First-principles data

PBEsol predicts that TiSiO4 (P21) (remark: doubtful: it relaxed to a cell whose proportions differ from the given one's by over 8%) has an electron effective mass of 2.74 electron masses.
PBE predicts that distrontium copper trioxide (No. 71) (uniaxial [010] strain of +1.5%) has a density of states within about 0.2 eV of the Fermi level of 0.121 states/eV per atom and an energy relative to the unstrained cell of 1.363 meV/atom.
PBEsol predicts that InGa3Al2N6 (Cm) (+2% uniaxial strain along [100], other dimensions held) has a mean distance to the nearest neighbour of 1.943 Å, a shortest distance from In to its first shell of neighbours of 2.097 Å and a longest distance from In to its first shell of neighbours of 2.150 Å.
PBEsol predicts that Ge4S2SeTe (No. 12) has a formation energy of -0.21 eV per atom.
rigid-ion Morse (force field) predicts that Ti2CaBaO6 (No. 123) (biaxial ε∥ = +3%, (001) plane) has a volume of 12.5 Å³ per atom.
PET-OMAD-S (machine-learned potential) predicts that B5P3Sb2 (No. 160) has a bulk modulus of 134 GPa.
MACE-MPA-0 (machine-learned potential) predicts that HgMn2S3 (No. 156) (remark: without LO-TO splitting) has a highest zone-center phonon of 276 cm⁻¹.
HSE06 predicts that titanium(IV) oxide (No. 180) (shear strain of +4.5% between the [1-100] and [11-20] directions) has a calculated band gap of 5.06 eV. Measurements on unstrained TiO2 (anatase, I41/amd) find a band gap of 3.2 eV.
SevenNet-0+D3(BJ) (machine-learned potential) gives WTiO5 (No. 107) a volume of 17.7 Å³ per atom.
HSE06@PBE predicts that ordered Cd0.25Mg0.75F2 (No. 12) has a calculated smallest direct gap of 7.478 eV.
PBEsol predicts that MgCdZn2Te4 (Pm) has a formation energy of -0.38 eV per atom.
PET-OMat-S (machine-learned potential) gives ZrNiF6 (No. 225) a bulk modulus of 84 GPa.